Q: What does DFT-HSE06 give for Sn₂BaO₃ [#15]?
A: The calculated direct band gap is 2.22 eV, the theoretical density is 5.57 g/cc and the formation energy with respect to competing phases is 65 meV/atom.

Q: What does DFT-HSE06 give for pyrite-type SiN₂?
A: The calculated direct band gap is 7.32 eV.

Q: What does DFT-HSE06 give for PbKIO₆ [#149]?
A: The calculated direct band gap is 3.16 eV.

Q: What does DFT-HSE06 give for GaMgAgTe₃ [#20]?
A: The calculated direct band gap is 1.72 eV, the calculated band gap including spin-orbit coupling is 1.49 eV, the theoretical density is 5.09 g/cc and the formation energy with respect to competing phases is 11 meV/atom.

Task: estimate the DFT-HSE06 result for BeCd₃S₄ [#121].
Answer: calculated direct band gap 2.75 eV and calculated band gap including spin-orbit coupling 2.72 eV

Q: What does r2SCAN+rVV10 give for InSbSe [#55]?
A: The calculated direct band gap is 0.92 eV.

Q: What does DFT-HSE06 give for Ag2CdSnTe4 [I-4]?
A: The calculated direct band gap is 0.77 eV.

As measured, SiO2 (P42/mnm) has an optical gap of 8.75 eV (single crystal, 290 K, optical absorption threshold).
Task: estimate the DFT-HSE06 result for SiO₂ [#122].
Answer: calculated direct band gap 7.71 eV

Q: What does DFT-HSE06 give for Lu₂GeO₅ [#15]?
A: The calculated direct band gap is 5.55 eV.

Q: What does DFT-HSE06 give for Zn2OS [I-42d]?
A: The calculated direct band gap is 2.59 eV.

Task: estimate the DFT-HSE06 result for AgYbS₂ [#141].
Answer: calculated direct band gap 0.14 eV

Task: estimate the r2SCAN+rVV10 result for Sn₃As₄ [#215].
Answer: calculated direct band gap 0.94 eV